## Mg₂Si₂P₃Bi in C2, No. 5
r2SCAN+D4 results
average volume per atom: 23.0 Å³ per atom

## chalcopyrite zinc tin diarsenide in I4̄2d, No. 122, -2.4% uniaxial strain along [001]
PBEsol results
average volume per atom: 24.8 Å³ per atom
experimental value: unstrained ZnSnAs2 (I-42d): volume = 25.04 Å³/atom (diffraction)

## Sn₄S₆TeSe in Cm, No. 8
r2SCAN+rVV10 results
average volume per atom: 25.3 Å³ per atom

## Na₂HgSiS₂Se₂ in Fmm2, No. 42
PBEsol results
average volume per atom: 25.9 Å³ per atom

## RuO2 in P42/mnm
HISS results
average volume per atom: 10.2 Å³ per atom
experimental value: volume = 10.46 Å³/atom (diffraction)

## ZrTi₃C₄ in Cmmm, No. 65
LAK results
average volume per atom: 11.1 Å³ per atom

## GaAl₂P₃ in P3m1, No. 156, at 2 GPa
GFN1-xTB (tight binding) results
average volume per atom: 21.2 Å³ per atom

## indium gallium zinc oxide in R3m, No. 160
MACE-MPA-0 (machine-learned potential) results
average volume per atom: 12.2 Å³ per atom

## MgLaNO in Pmc2₁, No. 26
PBEsol results
average volume per atom: 16.1 Å³ per atom

## V6WGe in Pm-3
PET-OMat-S (machine-learned potential) results
average volume per atom: 13.9 Å³ per atom

## lithia in Pnma, No. 62
rigid-ion Morse (force field) results
average volume per atom: 7.8 Å³ per atom
experimental value: Li2O (Fm-3m): volume = 8.23 Å³/atom (diffraction)

## Pb₄GeS₃Se₂ in I4mm, No. 107
r2SCAN results
average volume per atom: 27.0 Å³ per atom

## Hf₂SiS₆ in P3̄1m, No. 162
r2SCAN+rVV10 results
average volume per atom: 21.4 Å³ per atom

## ZrPb₂CGe₂ in I4̄m2, No. 119
PBEsol results
average volume per atom: 22.9 Å³ per atom

## Cr₇Ge in Pm3̄, No. 200
PET-OMat-S (machine-learned potential) results
average volume per atom: 11.8 Å³ per atom

## SnSSe in P2₁/m, No. 11
r2SCAN+rVV10 results
average volume per atom: 24.8 Å³ per atom

## PrNiSi₂ in Amm2, No. 38
MACE-MPA-0 (machine-learned potential) results
average volume per atom: 20.6 Å³ per atom

## ZnAc2O4 in I4/mmm
PBEsol results
average volume per atom: 14.6 Å³ per atom

## Sr₃Mg₂Cu₂As₄ in P3̄m1, No. 164
PET-OMat-S+D3(BJ) (machine-learned potential) results
average volume per atom: 22.8 Å³ per atom

## Ca₃BeN₂O in P4/mmm, No. 123
PBEsol results
average volume per atom: 14.0 Å³ per atom

## Hf₃S₅Se in Cm, No. 8
HSE06+D3(BJ) results
average volume per atom: 21.7 Å³ per atom

## BaInP in P3m1, No. 156
PBEsol results
average volume per atom: 30.1 Å³ per atom

## Ge₂SnS₂Te in P3m1, No. 156
PET-OMAD-S (machine-learned potential) results
average volume per atom: 23.0 Å³ per atom

## rh-indium sesquioxide
r2SCAN+D3(BJ)+SOC results
average volume per atom: 12.6 Å³ per atom
experimental value: volume = 12.61 Å³/atom (diffraction)

## KAuC₂ in P4/mmm, No. 123
SevenNet-0 (machine-learned potential) results
average volume per atom: 24.9 Å³ per atom

## A-type gadolinium(III) oxide, -3.6% biaxial strain in the (10-10) plane
r2SCAN results
average volume per atom: 13.8 Å³ per atom
experimental value: unstrained Gd2O3 (Ia-3): volume = 15.70 Å³/atom (diffraction)

## Cd₂Zr₃O₈ in C2/m, No. 12
PBEsol results
average volume per atom: 14.0 Å³ per atom

## MgSc₂HfO₆ in R3, No. 146
HSE06 results
average volume per atom: 11.6 Å³ per atom

## Hf₄PdGa in I422, No. 97
PBEsol results
average volume per atom: 19.1 Å³ per atom

## SrCaI₄ in P2/m, No. 10
r2SCAN+D3(BJ) results
average volume per atom: 43.1 Å³ per atom

## InAlSb2 in P-4m2
r2SCAN results
average volume per atom: 32.2 Å³ per atom

## Sb₂S₂Te in R3̄m, No. 166
rev-vdW-DF2 results
average volume per atom: 26.9 Å³ per atom